Computed values

r²SCAN predicts that Li₃Ba₃Sn₂Bi (P6̄m2) (no spin) has a ρ_calc of 4.97 g cm⁻³, a cohesive energy (E_coh) of 2.92 eV atom⁻¹ and a DOS at the Fermi level of 0.018 per eV per atom.
HSE06 gives CaMg₂Cu₃As₃ (Amm2) a V/N of 17 Å^3/atom.
r²SCAN+rVV10 predicts that K₃La₃Te₂S₄ (P3̄m1) has a net spin moment of 0.0 μB/atom.
r²SCAN+D3 gives Ti₂RhH₂ (I4/mmm) a formation energy per atom of -0.6 eV atom⁻¹.
r²SCAN+D4 with independent particles and HSE06's gap, at long wavelengths gives Lu₃TeS₂Br₃ (P2₁/m) (gap: HSE06, wavelength: 589, thickness: 500) an independent-particle refractive index in the long-wavelength limit of 2.23 and an independent-particle birefringence Δn in the long-wavelength limit of 0.185.
HSE06 predicts that CsCdI₃ (Fmmm) has a calculated smallest direct band-gap energy Eg,dir of 4.38 eV and a ρ_calc of 2.21 g cm⁻³.
a learned potential, which relaxed it where DFT didn't gives Tl₂MnSe₄ (I4̄2d) an equilibrium volume predicted by a machine-learned interatomic potential of 29.48 Å^3/atom, an energy of formation from structural optimisation using only a machine-learning force field of -0.358 eV atom⁻¹ and an E_hull (ML potential only, no DFT relaxation) of 122 meV atom⁻¹.
HSE06 predicts that Rb₂KInF₆ (R3) has a calculated smallest direct band-gap energy Eg,dir of 7.66 eV.
r²SCAN predicts that TbMg₆Ru (P4mm) (remark: 4f moments left out) has a net spin moment of 0.0 μB/atom.
Experiment gives SrAg2Sn2 (I4/mmm) a volume of 25.58 Å³/atom (diffraction). PBE gives SrAg2Sn2 (I4/mmm) a V/N of 26 Å^3/atom.
Experimentally, LiInTe2 (I-42d) has a band gap of 1.5 eV (tetragonal, direct). r²SCAN+rVV10 gives chalcopyrite LiInTe₂ (I4̄2d) a calculated electronic band gap of 1.9 eV.
LDA predicts that LiNdPb₆ (Fm3̄m) has a V/N of 27 Å^3/atom.
PBE gives Ta₃NbIrPt₃ (Pmm2) (no spin) a ρ_calc of 17.86 g cm⁻³, a cohesive energy (E_coh) of 7.53 eV atom⁻¹ and a DOS at the Fermi level of 0.94 per eV per atom.
r²SCAN predicts that Ag₅Zn₂Fe₃O₁₀ (C2/m) has a net spin moment of 0.1 μB/atom.
r²SCAN+rVV10 gives CsTaSe₃ (Cmc2₁) a ρ_calc of 6.06 g cm⁻³, an energy relative to competing phases of -40 meV atom⁻¹ and a cohesive energy (E_coh) of 4.63 eV atom⁻¹.
When CaCl2 (Pnnm) is measured, the band gap is 10.5 eV (single crystal, XPS and quantum yield). DD-r²SCANH predicts that CaCl₂ (P6̄2m) has a calculated electronic band gap of 7.5 eV.
r²SCAN+rVV10 predicts that Hg₂Cd₃S₄Cl₂ (Cm) has a V/N of 27 Å^3/atom.
r²SCAN predicts that Ca₂CrRuO₆ (P2₁/c) has a V/N of 11 Å^3/atom.
r²SCAN+rVV10 gives LiAu₃S₂ (Ibam) a net spin moment of 0.0 μB/atom.
PBE predicts that CaY2Ni3Sb3 (Imm2) has a net spin moment of 0.0 μB/atom.
r²SCAN gives Nb2Ni3ZnSn3 (I-4m2) a formation energy per atom of -0.2 eV atom⁻¹.
HSE06 predicts that LiMg₂AlS₄ (Pmn2₁) has a calculated smallest direct band-gap energy Eg,dir of 4.95 eV.
r²SCAN predicts that BaMnO₂ (I4̄2d) has a net spin moment of 0.0 μB/atom.
r²SCAN gives Sr₂CaMgSi₂ (P2₁/m) a V/N of 28 Å^3/atom.
r²SCAN+rVV10 predicts that Pb₂(C₂O₄)F₂ (C2/m) has a V/N of 14 Å^3/atom.
r²SCAN+rVV10 gives Ca3AlAs3 (Pnma) a ρ_calc of 3.63 g cm⁻³, an energy relative to competing phases of -28 meV atom⁻¹ and a cohesive energy (E_coh) of 4.07 eV atom⁻¹.
r²SCAN gives CaNi₂Si₃ (I4̄m2) a ρ_calc of 4.37 g cm⁻³, a cohesive energy (E_coh) of 4.73 eV atom⁻¹ and a DOS at the Fermi level of 0.35 per eV per atom.
r²SCAN predicts that UHf₂ZrN₄ (P3̄m1) has a V/N of 12 Å^3/atom.
r²SCAN predicts that CsSH (I4/m) has a wavenumber of the strongest IR band of 2532 1/cm, a band strength A of the most intense infrared absorption of 230 km/mol per formula unit, a ΣI_IR/V (all modes) of 5.43 km/mol per Å³, a fraction of the total IR intensity in the strongest line of 54 % and an ω_max(Γ) without LO-TO splitting of 2537 1/cm.
HSE06 predicts that Cs₂Al₂As₂O₇ (Imm2) has a calculated smallest direct band-gap energy Eg,dir of 4.95 eV.
HSE06 gives YOBr (Pmmn) a calculated smallest direct band-gap energy Eg,dir of 5.70 eV.
r²SCAN+U predicts that Sr₂NiIrO₆ (I4/m) has a largest atomic magnetic moment of 1.71 μ_B, a volume magnetization μ0M of 0.00 T and a FM stabilisation energy against the most favourable competing order of -9 meV per magnetic atom.